Within PET-OMAD-S (machine-learned potential), SnSi<sub>4</sub>C in Imm2, No. 44 (-1.2% biaxial strain in the (001) plane) is found to have a volume per atom of 18.1 Å^3/atom. monoclinic AlNbO4 in C2/m (-0.75% uniaxial strain along [010]) was studied in r2SCAN+D3(BJ), where its volume per atom equals 11.6 Å^3/atom. Within rMS-RPBEl, Be<sub>2</sub>Hg<sub>3</sub>S<sub>5</sub> in R3m, No. 160 is found to have a conduction-band effective mass of 0.11 mₑ. Within EV93, strontium hafnium selenide (SrHfSe<sub>3</sub>) in Cmcm, No. 63 is found to have a m<sub>h</sub>* (harmonic average over directions) of 0.516 mₑ. Within WC, PtYb in Pm-3m, No. 221 (+2.4% biaxial strain in the (111) plane) is found to have an average electron speed at the Fermi level of 0.340 10⁵ m/s. CoMn<sub>2</sub>S<sub>2</sub>O<sub>4</sub> in Cm, No. 8 (+0.8% uniaxial strain along [010]) was studied in HSE06, where its DOS within ~0.2 eV of E<sub>F</sub> equals 0.091 states/eV per atom and its largest local spin magnetic moment μ<sub>spin</sub> equals 2.934 μ_B. Within r2SCAN, GaBi<sub>2</sub>S<sub>4</sub>I in C2/m, No. 12 is found to have a volume per atom of 27.0 Å^3/atom. Ru<sub>2</sub>CoSb in Fm-3m, No. 225 (+2% biaxial strain in the (111) plane) was studied in HSE06, where its DOS within ~0.2 eV of E<sub>F</sub> equals 0.286 states/eV per atom, its spin polarization near E<sub>F</sub> equals 47.89 % and its largest local spin magnetic moment μ<sub>spin</sub> equals 2.248 μ_B. Within PET-OMat-S (machine-learned potential), Ga<sub>6</sub>NP<sub>5</sub> in P3m1, No. 156 (-0.5% biaxial strain in the (0001) plane) is found to have a volume per atom of 19.2 Å^3/atom. Within LDA, iron(II) sulfide (FeS) in P-6m2, No. 187 (at 3 GPa) (remark: not the ground state) is found to have an atomic orbital magnetic moment (most magnetic element) of 0.061 μ_B. trigonal ReNb2S3Se3 in P3m1 was studied in rev-vdW-DF2, where its volume per atom equals 19.6 Å^3/atom. Within LDA, Zn<sub>2</sub>PbCs<sub>2</sub>S<sub>4</sub> in C2/m, No. 12 is found to have a m<sub>h</sub>* (harmonic average over directions) of 1.157 mₑ. Within optPBE-vdW, Mn<sub>2</sub>GdSi<sub>2</sub> in I4/mmm, No. 139 is found to have a DOS within ~0.2 eV of E<sub>F</sub> of 0.597 states/eV per atom, a spin polarization near E<sub>F</sub> of -16.09 % and a largest local spin magnetic moment μ<sub>spin</sub> of 6.743 μ_B. Within SevenNet-0+D3(BJ) (machine-learned potential), lithium hexafluoroplatinate(IV) (Li<sub>2</sub>PtF<sub>6</sub>) in Fm-3m, No. 225 is found to have a lowest zone-centre optic mode frequency (negative when imaginary) of -257.5 cm⁻¹. Within r2SCAN, Pb<sub>2</sub>V<sub>3</sub>HfC<sub>2</sub> in P3m1, No. 156 is found to have a mass density of 10.50 g cm⁻³, a nearest-neighbor distance averaged over all atoms of 2.318 Å, an a of 3.242 Å, a unit cell dimension c of 13.37 Å and an avg. NN distance at the Pb site (12 neighbors) of 3.129 Å. Measurements on UCu2P2O10 (C2/m) find a = 14.04, b = 5.76, c = 5.028 Å (on the paper's own axes). UCu2P2O10 in C2/m was studied in PBEsol, where its a equals 14.12 Å, its lattice parameter b equals 5.775 Å, its unit cell dimension c equals 5.040 Å, its mass density equals 4.968 g cm⁻³, its nearest-neighbor distance averaged over all atoms equals 1.651 Å and its lattice angle β of the conventional cell equals 107.3 °. Ga<sub>2</sub>NiRh<sub>3</sub> in P-3m1, No. 164 (-3% uniaxial strain along [1-100]) was studied in BEEF-vdW, where its DOS within ~0.2 eV of E<sub>F</sub> equals 0.797 states/eV per atom, its spin polarization near E<sub>F</sub> equals -43.66 % and its largest local spin magnetic moment μ<sub>spin</sub> equals 0.680 μ_B. Al<sub>7</sub>Ta<sub>6</sub> in R-3m, No. 166 (-2% uniaxial strain along [11-20]) was studied in r2SCAN, where its unit cell dimension c equals 27.77 Å, its mass density equals 10.24 g cm⁻³, its nearest-neighbor distance averaged over all atoms equals 2.621 Å, its shortest Al–neighbor distance in the first coordination shell equals 2.480 Å, its distance from aluminum to the furthest atom in its first coordination sphere equals 3.056 Å and its mean transverse strain ε<sub>trans</sub> equals 0.481 %. Within rVV10, carbon diselenide (CSe<sub>2</sub>) in Cmce, No. 64 is found to have a calculated lowest direct bandgap of 1.715 eV. Cd<sub>2</sub>GeSiP<sub>4</sub> in I-4, No. 82 was studied in HSE06, where its calculated energy band gap equals 2.10 eV. Cd<sub>3</sub>Au<sub>4</sub>Zr<sub>2</sub> in C2/m, No. 12 was studied in LDA (remark: doubtful: it includes the strain energy of another functional's geometry), where its E<sub>f</sub> equals -0.41 eV per atom. Cs2TaOI5 in I4mm was studied in PBEsol, where its calculated energy band gap equals 0.90 eV. Within PBEsol, Au4In3Sn3Sb2 in R3m is found to have a DOS within ~0.4 eV of E<sub>F</sub> of 0.431 states/eV per atom. CuRh<sub>2</sub>NbTi in Ama2, No. 40 (on the lattice of TiNbCo2Cu) was studied in HISS, where its calculated energy band gap equals 0.00 eV.